Computed values

formula  space group  system  functional  calculated minimum direct band gap [eV]  measured
rock-salt barium sulfide  -  -  GW (G0W0@PBEsol)  3.514  smallest direct gap = 3.94 eV (NaCl structure, 2 K, at X)
boron nitride  #42  -3% biaxial strain in the (010) plane  GFN1-xTB (tight binding)  4.093  BN (hexagonal layered, P63/mmc): smallest direct gap = 6.36 eV (film, 300 K, photocurrent excitation spectroscopy)